palladinite (PdO): calculated and measured properties

Formation energy. Calculations give -0.623 eV/atom with r2SCAN+rVV10, -0.451 eV/atom with PBE, -0.586 eV/atom with r2SCAN, -0.576 eV/atom with MACE-MPA-0 (machine-learned potential), -0.56 eV/atom with the RPA on formation and cohesion (on r2SCAN's orbitals) and -0.55 eV/atom with HSE06. Measurements give -115.5 kJ/mol, or -0.5985 eV/atom (formation enthalpy, 298.15 K).

Volume. Calculations give 12.95 Å³/atom with PBE, 12.41 Å³/atom with SCAN, 12.57 Å³/atom with optB86b-vdW, 13.34 Å³/atom with revPBE, 12.48 Å³/atom with AM05, 12.31 Å³/atom with PET-OMAD-S (machine-learned potential), 13.24 Å³/atom with LAK, 12.53 Å³/atom with r2SCAN, 12.37 Å³/atom with HSE06, 11.97 Å³/atom with LDA, 12.38 Å³/atom with OFR2, 12.35 Å³/atom with PET-MAD-S 1.6+D3(BJ) (machine-learned potential), 12.34 Å³/atom with SCAN+rVV10 and 12.29 Å³/atom with PBEsol. Measurements give 12.23 Å³/atom (diffraction).

Lattice constant a. Calculations give 3.034 Å with PBEsol, 3.056 Å with r2SCAN and 3.088 Å with PBE. Measurements give 3.036 Å (tetragonal), 3.03 Å (X-ray and neutron diffraction) and 3.043 Å.

Density. Calculations give 8.271 g/cm³ with PBEsol, 8.13 g/cm³ with r2SCAN, 7.88 g/cm³ with PBE, 8.21 g/cm³ with HSE06 and 8.21 g/cm³ with r2SCAN+rVV10. In the lab it is 8.31 g/cm³.

Band gap. Calculations give 0.00 eV with RPBE, 0.00 eV with revPBE, 0.00 eV with r2SCAN, 0.00 eV with PBE, 0.00 eV with WC, 4.95 eV with r2SCAN50, 0.85 eV with HSE06 with spin-orbit coupling, 0.90 eV with HSE06, 1.67 eV with PBE0, 0.00 eV with LDA (VWN), 0.00 eV with PBEsol, 0.00 eV with TPSS, 0.00 eV with TASK and 0.00 eV with optB86b-vdW. Measurements give 1.0 eV.

Lattice constant c. Calculations give 5.407 Å with PBE, 5.341 Å with PBEsol and 5.371 Å with r2SCAN. Measurements give 5.336 Å (tetragonal).